Simulation summary

crystal  symmetry  system  functional  remark  volume [A^3/atom]  experimental value
BiRhF₆  R-3, No. 148  -  MS-PBEl  -  16.5  -
Ba2SrSn3O9  Cmmm  -  rigid-ion Morse (force field)  -  13.8  -
UIrSi  Pnma, No. 62  +0.5% isotropic strain within the (001) plane  MACE-MPA-0 (machine-learned potential)  -  18.0  -
tausonite (strontium titanium trioxide)  -  -  PBEsol+U  -  11.9  volume 11.85 Å³/atom (diffraction)
In4Al3N2As5  R3m  -  PET-OMat-S (machine-learned potential)  -  22.8  -
V₃Nb₃Ge₂Si  P-62m, No. 189  pressure: 10 GPa  DFT (PBEsol)  -  14.2  -
MoRu₆Co  Cmm2, No. 35  -0.8% strain applied along the [010] axis  MACE-MPA-0 (machine-learned potential)  -  13.7  -
MoCoGaC  P-6m2  -  PET-OMat-S (machine-learned potential)  -  12.0  -
ScRhGe  P-62m, No. 189  +0.8% strain applied along the [11-20] axis  DFT (r2SCAN)  -  16.5  -
La₂PdNiBi₂  P-6m2, No. 187  -  TM  -  25.1  -
RaCr₂Bi₂  I4/mmm, No. 139  -  DFT (r2SCAN)  -  30.3  -
PbHfS₃  R3m, No. 160  -  PET-OMat-S (machine-learned potential)  -  25.8  PbHfS3 (Pnma): volume 23.40 Å³/atom (diffraction)
GaAl₆Sb₄As₃  R3m, No. 160  -  DFT (r2SCAN)  -  26.5  -
ScHf₃Co₈  R3m, No. 160  -  DFT (r2SCAN)  -  13.1  -
Cs₃SbO₄  Imm2, No. 44  -  BEEF-vdW  -  28.4  -
Ni5CdAs  P4/mmm  -  PET-OMat-S (machine-learned potential)  -  13.1  -
CdAl₄As₂P₂S  Pm, No. 6  +0.75% isotropic strain within the (001) plane  DFT (PBEsol)  -  22.4  -
Pd7PbP2  I4/mmm  -  DFT (PBEsol)  -  15.5  -
Ta₂CrRu  Fm-3m, No. 225  -  DFT (PBEsol)  -  14.9  -
InGa₄PAs₄  R3m, No. 160  pressure: 6 GPa  DFT (r2SCAN)  -  21.7  -
RhCo3P  Pm-3m  -  DFT (r2SCAN)  -  13.6  -
PtCoO₂ delafossite  -  +3% strain applied along the [0001] axis  DFT (r2SCAN)  -  10.4  -
Au₂InBi  P4/mmm, No. 123  -  hybrid DFT (HSE06)  doubtful: the k-mesh, or the interpolation on it, may be too coarse  24.6  -
NbS  P-6m2  -2% biaxial strain in the (10-10) plane  PET-MAD-S 1.6 (machine-learned potential)  -  15.4  unstrained NbS (P-6m2): volume 15.55 Å³/atom (diffraction)
CsCuF3  P4/mbm  -  MACE-MPA-0 (machine-learned potential)  -  18.2  -
Mo5Pt4Mn  P4/mmm  -  DFT (PBEsol)  -  14.5  -
L12 ZrIr₃  -  -  DFT (r2SCAN)  -  15.5  volume 15.29 Å³/atom (diffraction)
CdO  Fm-3m  -1.5% uniaxial strain along [001]  DFT (PBEsol)  -  12.8  unstrained CdO (Fm-3m): volume 12.94 Å³/atom (diffraction)
LaYSbP  R3m  -  MS0  -  28.5  -
LiFeBr₂I₂  C2, No. 5  -  DFT (PBEsol)  -  33.6  -
Al₅P₄As  R-3m, No. 166  -  PET-OMAD-S (machine-learned potential)  -  16.3  -
Lu₂Ge₂Te₇  C2/m, No. 12  -  PET-OMAD-S (machine-learned potential)  -  35.5  -